First-principles data

- trigonal lead tin cadmium telluride (Pb₃SnCd₂Te₆) [P3m1, no. 156]: PBEsol N(E) within ~0.4 eV of E_F 0.145 states/eV per atom
- trigonal Al₃B₃N₃SbP₂ [P31m, no. 157]: HSE06 a 5.583 Å, c 5.445 Å, density ρ 3.830 g cm⁻³, mean nearest-neighbour distance 1.794 Å, smallest first-neighbour distance of boron 1.597 Å, first-shell B bond distance (max.) 1.597 Å
- orthorhombic SnI₃F [Pnma, no. 62], at 4.5 GPa: LDA (remark: doubtful: the gap is so narrow that the bands may be crossed or inverted) calculated E_g (direct) 0.026 eV
- C40 TiSi₂, -2% biaxial strain in the (10-10) plane: r2SCAN volume per atom 14 Å³ per atom; vs experiment: unstrained TiSi2 (Fddd): volume = 14.14 Å³/atom (diffraction)
- orthorhombic cesium platinum arsenide (Cs₂PtAs₂) [Cmcm, no. 63]: TASK electron effective mass m* 0.97 mₑ
- tetragonal nickel aluminum phosphide (Ni₁₂AlP₃) [P4/mmm, no. 123]: SevenNet-0 (machine-learned potential) E_form -0.4 eV atom⁻¹
- trigonal iron silicide (Fe₂Si) [P3̄m1, no. 164], +0.8% uniaxial strain along [0001]: HSE06 net spin moment 1.5 Bohr magnetons per atom
- rhombohedral C [R3̄m, no. 166]: r2SCAN+rVV10 a 2.455 Å, c 20.50 Å, density ρ 2.237 g cm⁻³, mean nearest-neighbour distance 1.418 Å, smallest first-neighbour distance of carbon 1.418 Å, first-shell C bond distance (max.) 1.418 Å; vs experiment: C (hexagonal (graphite), P63/mmc): density = 2.25 g/cm³